Q: What does LDA+U give for AlZnBS₄ (No. 82)?
A: The harmonic average of the effective mass of holes over crystal directions is 1.028 m₀.

Task: estimate the HSEsol result for Al₄Mo (No. 87).
Answer: calculated energy gap 0.0 eV

Q: What does GAM give for SnPd₂Zr (No. 194)?
A: The formation energy is -0.6 eV/atom.

Task: estimate the r²SCAN+SOC result for Ba3MgZn2Cu6 (C2/m) (remark: doubtful: it includes the strain energy of another functional's geometry).
Answer: formation energy -0.1 eV/atom

Q: What does PBEsol+SOC give for AlInZr₂ (No. 65)?
A: The calculated energy gap is 0.0 eV.

Q: What does HSE give for Cu₃PSe₄ (No. 215)?
A: The calculated energy gap is 0.0 eV.
Experimentally, Cu3PSe4 (Pmn21) has an optical gap of 1.4 eV (at room temperature, by diffuse reflectance, on a powder).

Q: What does GGA-PBEsol give for Si₃C (No. 44)?
A: The lowest zone-centre optic mode frequency (negative when imaginary) is 61.37 cm⁻¹.

Task: estimate the HSE result for Ru₃V₂ (No. 139).
Answer: formation energy -0.4 eV/atom

Task: estimate the GGA-PBEsol result for SrBr₂ (No. 62).
Answer: formation energy -2.3 eV/atom
In the lab, SrBr2 (α, P4/n) shows a formation enthalpy of -718 kJ/mol (298 K).

Task: estimate the TASK result for half-Heusler TiIrAs (F-43m) (+1% biaxial strain in the (001) plane).
Answer: calculated direct band gap 1.376 eV

Task: estimate the PBEsol+SOC result for ZrMoSi6 (P4/mmm) (on the lattice of ZrMoAl6).
Answer: electronic DOS in a window of about ±0.2 eV centered on the Fermi energy 0.690 states/eV per atom, max. atomic spin moment ms 0.332 μ_B and largest magnitude of the atomic orbital moment μL 0.011 μ_B

Q: What does r²SCAN give for hexagonal delafossite CuScO₂ (shear strain of +1.12% between the [0001] and [11-20] directions) (remark: doubtful: differences from other cells or methods may come from unequal k-meshes, smearings or other settings)?
A: The orientation-averaged phonon thermal conductivity at 300 K is 23.74 W m⁻¹ K⁻¹, the in-plane (⊥ c) lattice thermal conductivity at 300 K is 20.95 W m⁻¹ K⁻¹, the lattice thermal conductivity κL along c at 300 K is 29.33 W m⁻¹ K⁻¹ and the average lattice thermal conductivity of the isotopically pure crystal at 300 K is 24.40 W m⁻¹ K⁻¹.